{"formula": "CdI2-type Te2V", "case": "tantalum dopant on a vanadium site, 1 out of 9", "xc": "r2SCAN+D3(BJ)", "remark": "doubtful", "total spin magnetic moment of the cell [μ_B]": 11.22}
{"formula": "strontium tin oxide (Sr2Sn3O8)", "sg": "C2/m, #12", "xc": "SevenNet-l3i5 (machine-learned potential)", "B_0 [GPa]": 101}
{"formula": "intermetallic Mo6Ni7", "sg": "R-3m, #166", "case": "(10-11) slab, 12.1 Å thick layer", "xc": "r2SCAN+rVV10", "workfunction [eV]": 4.54}
{"formula": "intermetallic CaMg2Rh", "sg": "Pnma, #62", "case": "(010) slab, 11.7 Å thick layer", "xc": "DFT-PBEsol", "E_surf [J m-2]": 0.90}
{"formula": "intermetallic Pt2Ga3", "sg": "C2/m, #12", "xc": "DFT-r2SCAN", "average volume per atom [A^3/atom]": 16.4, "observed": "Pt2Ga3 (P-3m1): volume 15.95 Å³/atom (diffraction)"}
{"formula": "barium strontium oxide (BaSr5O6)", "sg": "C2/m, #12", "xc": "DFT-PBEsol", "average volume per atom [A^3/atom]": 17.5}
{"formula": "ytterbium arsenide (Yb4As3)", "sg": "I-43d, #220", "case": "neutral ytterbium vacancy, supercell of 28 atoms, under ytterbium-rich conditions", "xc": "DFT-r2SCAN", "energy of formation [eV]": 4.46}
{"formula": "magnesium cadmium sulfide (Mg2CdS3)", "sg": "Fdd2, #43", "case": "(010) slab, 18.1 Å thick layer", "xc": "HLE17", "E_vac − E_VBM [eV]": 7.60}